DFT results

crystal; symmetry; case; expt.; functional; formation energy from the elements [eV atom⁻¹]
platinum thorium telluride (PtTh3Te2); P4/mmm, No. 123; -; -; r²SCAN+rVV10; -1.08
Bi2Se3 (bismuth selenide); R-3m, No. 166; -; formation enthalpy -140.2 kJ/mol; HSE06+D3; -0.42
Sc5Co4Ag; P4/mmm; -; -; DFT (r2SCAN); -0.31
CaGa4O7; C2/c; -; -; r²SCAN0; -2.36
yttrium copper phosphide (YCu4P2); C2/c, No. 15; NM calculation; -; DFT (r2SCAN); -0.57
TlCrSnS4; Pm; -; -; r²SCAN+rVV10; -0.73
CuAu-I In0.5Al0.5As; -; -; -; HSE06+D3; -0.41
B33 ZrPd; -; -; ZrPd (Cm): formation enthalpy -122.6 kJ/mol (high-temperature mixing calorimetry at 1400 K); revTPSS; -0.63
La3B2N4; Immm, No. 71; -; -; optB86b-vdW; -1.49
Na2Au3Sn5 intermetallic; Cmc2_1, No. 36; -; -; DFT (r2SCAN); -0.25
scandium nitride (Sc2N); Fd-3m, No. 227; -; -; DFT (r2SCAN); -1.42
Sb4O5Br2; P21/c; -; -; rev-vdW-DF2; -1.24
calcium cadmium oxide (CaCd7O8); P-6m2, No. 187; -; -; hybrid DFT (HSE06); -1.27
h-yttrium indium oxide; -; -; -; r²SCANh; -2.87
half-Heusler YPdSb; -; -; -; DFT (r2SCAN); -1.24
uranium ruthenium phosphide (U3Ru4P4); Immm, No. 71; -; -; DFT (r2SCAN); -0.91
CaTe (calcium telluride); F-43m, No. 216; -; CaTe (B1, Fm-3m): formation enthalpy -1.366 eV/atom (298.15 K); r²SCAN+rVV10; -1.60
BaGa2GeS6; P1; -; -; r²SCAN+rVV10; -1.13
Tl6IO12; R-3, No. 148; -; -; DFT (r2SCAN); -0.71
alpha-gallium germanium telluride; -; -; -; DFT (r2SCAN); -0.30
SrZrGeO5; C2/c, No. 15; -; -; DFT (r2SCAN); -2.99
potassium tantalum telluride (KTa2Te4); C2/m, No. 12; -; -; vdW-DF3-opt2; -0.51
BeCdSi2P4; I-4; -; -; r²SCAN+rVV10; -0.32
NiNb2O6; Pbcn; -; -; r²SCAN+U; -2.65
Ir5Pt intermetallic; P4/mmm, No. 123; -; -; DFT (r2SCAN); 0.03
Pr2PdO4; Cmce; -; -; DFT (r2SCAN); -2.76
SiSeS; P2_1/c, No. 14; -; -; HSE06+D3; -0.61
half-Heusler TiFeSb; -; -; -; r²SCAN+rVV10; -0.36
Y3ScS6; R-3; -; -; r²SCAN+rVV10; -2.35
Cs2SiS3; C2/m, No. 12; -; -; DFT (r2SCAN); -1.34
sodium bismuth telluride (NaBiTe2); Fd-3m, No. 227; -; -; r²SCAN+rVV10; -0.64
titanium silver carbide (Ti4AgC3); P6_3/mmc, No. 194; -; -; DFT (r2SCAN); -0.78